formula, space group, case, functional, remark, result, measured
silver aluminum ditelluride, I-42d, -, an optimally tuned hybrid (PBE-based), -, tuned share of exact exchange at short range 34.5 %; spread of the Wannier function that it's tuned on 3.11 Å², -
MgSnAsP, I2_12_12_1, -, HSE06+D3, -, net moment 0.0 μB/atom, -
Ta6C3N, R3, (11-23) slab, r²SCAN, -, surface energy 2.7 J/m2, -
Ba2CaTeO6, Fm-3m, -, "PBEsol, harmonic", -, "lowest optical phonon at Γ (negative if imaginary) by PBEsol -54 cm⁻¹; highest phonon at Γ without the LO shift by PBEsol 733 cm⁻¹; lowest phonon among the waves that double the cell (negative if imaginary) by PBEsol 61 cm⁻¹; most imaginary phonon (negative, or 0 if there is none) by PBEsol -54 cm⁻¹; top of the phonon spectrum by PBEsol 733 cm⁻¹", "highest zone-centre phonon = 748 cm⁻¹ (powder, Raman)"
SrBi2Te4, R-3m, (0001) surface, r²SCAN, -, surface energy 0.0 J/m2, -
calcium tellurite, P2_1, -, r²SCAN+rVV10, -, bulk modulus 35 GPa, -
Mg2ScSbO6, R3, -, r²SCAN, -, shear modulus 99 GPa; Young's modulus 248 GPa, -
MnSc7W12O48, P1, -, r²SCAN, the magnetic order is undecided, largest atomic moment 3.26 μB; magnetisation 0.04 T; lead of parallel spins over the best other order 0.0 meV per magnetic atom, -
CaAu6, C2/c, (100) slab, r²SCAN, -, work function 3.6 eV, -
minium (trilead tetraoxide), -, -, r²SCAN, -, density 8.67 g/cm³; energy above competing phases -26 meV/atom; cohesive energy 4.00 eV/atom, "density = 8.926 g/cm³ (minium, X-ray density), cohesive energy = 3.3927 eV per atom (tetragonal, 0 K)"
ZrGa3, Pm-3m, -, r²SCAN+rVV10, -, net moment 0.0 μB/atom, -
Ag4BiIn3(SeO4)8, C2/m, -, r²SCANh, -, calculated band gap 2.8 eV, -
Zr3Fe4Si4, Immm, (114) slab, r²SCAN, -, surface energy 2.1 J/m2, -
Y5Se2S5, C2/m, -, r²SCAN+rVV10, -, density 4.48 g/cm³; energy above competing phases 19 meV/atom; cohesive energy 5.88 eV/atom; states at Fermi level 0.12 per eV per atom, -
NaAlSe2, I4/mcm, (100) slab, r²SCAN, -, surface energy 0.2 J/m2, -
ScSnO, P4/nmm, (001) slab, r²SCAN, "on the Sc side of (001), next to Sc", energy of H2's fragments side by side in r2SCAN -0.86 eV, -
BiScSe3, Pnma, -, r²SCAN, -, mean surface energy of the equilibrium shape 0.22 J/m²; share of the equilibrium shape on its main form of face 60 %; flatness of the equilibrium shape 2.87; elongation of the equilibrium shape 1.16; sphericity of the equilibrium shape 0.73; formation energy of a 5 nm particle -1.122 eV per atom, -
dirubidium trisulfide, Cmc2_1, -, HSE06, -, calculated least direct gap 2.46 eV; calculated band gap with spin-orbit coupling 2.39 eV, -
Y5W2O12, C2/m, -, r²SCAN+U+rVV10, the magnetic order is undecided, net moment 0.1 μB/atom, -
Mo4Ni2N, Fd-3m, -, r²SCAN, -, density 9.77 g/cm³; energy above competing phases 28 meV/atom; cohesive energy 5.44 eV/atom; states at Fermi level 0.62 per eV per atom, -
Cu2NiMnO4, P2/m, -, r²SCAN+U, -, volume 11 Å³/atom, -
Tl3NbS4, I-43m, -, r²SCAN+rVV10, -, energy of formation -0.8 eV/atom, -
YCu, Pm-3m, -, r²SCAN+rVV10, -, bulk modulus 77 GPa, "bulk modulus = 70.5 GPa (single crystal, from single-crystal elastic constants)"
Tl2NpF6, Cmcm, -, r²SCAN, -, energy of formation -3.1 eV/atom, -
silicon monoselenide, Cmc2_1, -, "the study of doping limits (r²SCAN+rVV10, against HSE06's band edges)", -, n-type doping limit below the conduction-band bottom -0.305 eV; p-type doping limit above the valence-band top -1.34 eV, -
Ti5MoN6, C2/m, rhodium dissolved at low concentration, r²SCAN, -, heat of solution of Rh 2.58 eV; heat of solution of Rh at saturation 2.97 eV; change of volume by one atom of Rh 1.8 Å³, -
Y4C7, P21/c, (10-2) surface, r²SCAN, -, surface energy 0.9 J/m2, -
CaPd2Cu, I4/mmm, (116) slab, r²SCAN, -, work function 3.3 eV, -
B-type yttrium sesquioxide, -, -, HSE06, -, calculated band gap 5.6 eV, "Y2O3 (cubic, Ia-3): band gap = 5.6 eV"
TlIn2GaTe4, I222, -, HSE06, -, net moment 0.0 μB/atom, -
Cu2CdSn3S8, R-3m, -, r²SCAN+rVV10, -, shear modulus 27 GPa; Young's modulus 69 GPa, -
CaAg10Al2, C2/m, -, r²SCAN, -, bulk modulus 91 GPa, -